Formula	Space group	Case	Functional	Remark	Result	experiment
CuCl₂ (copper(II) chloride)	-	freestanding sheet, uniaxial ΔL/L_0 = +1.2% along the in-plane direction orthogonal to a shortest lattice vector	r2SCAN	-	lattice parameter a 3.301 Å; lattice parameter b 6.976 Å; average nearest-neighbour interatomic distance 2.277 Å; separation of the outermost nuclei along the surface normal 2.712 Å; shortest center-to-vertex distance in the Cl coordination polyhedron 2.277 Å; longest Cl–neighbour distance in the first coordination sphere 2.277 Å	-
cubic U₃As₄	I4̄3d	-	HSEsol	-	calculated E_g 0.00 eV	band gap = 0 eV (Th3P4 type, metallic, no gap)
orthorhombic Y₃Lu₃Al₂N	Fmm2	-	HSE06	-	N(E) within ~0.2 eV of E_F 0.692 states/eV per atom	-
NbI5	P-1	at 6 GPa	r2SCAN+D3(BJ)	-	V/N 31.3 A^3/atom	NbI5 (P-1) at ambient pressure: volume = 37.95 Å³/atom (diffraction)
rhombohedral V₂WNb₂	R3̄m	in the V₂WMn₂ lattice	MACE-MPA-0 (machine-learned potential)	-	G_H 48.82 GPa; Young's modulus E in the Hill approximation 140.8 GPa; elastic stiffness c11 492.0 GPa; elastic stiffness c12 381.6 GPa; elastic stiffness c13 376.7 GPa; elastic stiffness c33 429.8 GPa	-
trigonal HfNb₃Si₂C₆	P3m1	-	rMS-RPBEl	doubtful: it includes the strain energy of another functional's geometry	ΔE_f 0.06 eV/atom	-
orthorhombic PuGe	Pnma	(100) biaxial strain, ε = +1.5%	HSE06	-	calculated E_g 0.00 eV	-
tetragonal ordered Hg₀.₄Mg₀.₆S₀.₈Se₀.₂	I4̄m2	-	PBEsol	doubtful	ε_s 10.9	-
NiAs-type IrSn	-	(112̄0) biaxial strain, ε = +1.5%	PET-OMAD-S (machine-learned potential)	-	strain-induced change in total energy 4.576 meV atom⁻¹; half-trace of the in-plane stress tensor (compression negative) 2.452 GPa	-
tetragonal Pd₅ZnBi	P4/mmm	(001) biaxial strain, ε = +1%	PBEsol	-	strain-induced change in total energy 1.044 meV atom⁻¹; half-trace of the in-plane stress tensor (compression negative) 0.976 GPa	-
monoclinic Sn₂MnTe₄	C2/m	120-degree spiral spin configuration	PBEsol	-	N(E) within ~0.4 eV of E_F 0.450 states/eV per atom; maximum site-projected spin moment 3.528 Bohr magnetons; E − E(FM start) -12.55 meV per Mn atom	-
tetragonal Rh₂MnIn	P4/mmm	all spins aligned parallel	PBEsol	-	maximum site-projected spin moment 3.528 Bohr magnetons; N(E) within ~0.4 eV of E_F 0.642 states/eV per atom; spin polarization near the Fermi level 63.85 %	-
orthorhombic Lu₃ZrAs₄	Cmmm	-	PET-OMat-S (machine-learned potential)	-	minimum optical phonon frequency ω_min at the Γ point (imaginary modes negative) 71.56 cm⁻¹	-
triclinic Zr₂CrWTa₄C₈	P1̄	(001) biaxial strain, ε = +1.5%	PBEsol+DMFT	-	maximum dynamically screened moment of a d shell in the paramagnetic state 1.847 Bohr magnetons; maximum short-time (τ = 0) d-shell moment 2.539 Bohr magnetons	-
Hf3TaC2N2	R-3m	-	r2SCAN	-	V/N 11.6 A^3/atom	-
MgAg2ZrSe4	I-4	-	r2SCAN	-	elastic stiffness c13 45.07 GPa; elastic stiffness c33 58.29 GPa; elastic stiffness c44 12.46 GPa; Voigt-Reuss-Hill Poisson ratio ν_VRH 0.407; longitudinal wave velocity of the polycrystalline aggregate 3.562 km/s; speed of sound (shear waves, polycrystal) 1.413 km/s	-
trigonal Mg₅HgS₄Se₂	P3m1	(112̄0) biaxial strain, ε = -4.5%	LDA	-	calculated E_g 1.04 eV	-
GaB₃N₂P₂	-	freestanding sheet	HSEsol	doubtful	ionization potential 5.82 eV	-
cubic NaPbMnH₆	F4̄3m	-	BEEF-vdW	-	magnetization M 0.22 μB/atom	-
tetragonal LiGaCl₄ (lithium tetrachlorogallate)	I4̄	at p = 2 GPa	r2SCAN	-	V/N 22.8 A^3/atom	-
α-copper gallium oxide	-	+3.38% shear, axes [11̄00] and [0001]	B3LYP	-	calculated lowest direct bandgap 4.094 eV	CuGaO2 (Pna21): optical gap = 1.47 eV (at an unstated temperature, by diffuse reflectance, on a powder)
tetragonal lutetium pyrogermanate	-	-	PBEsol	-	V/N 12.5 A^3/atom	volume = 12.43 Å³/atom (diffraction)
Li2HfBr6	P-31m	-	rev-vdW-DF2	-	conduction-band effective mass 2.24 m_0	-
V3C	Cmcm	-	r2SCAN	-	real refractive index (193 nm) 1.762	-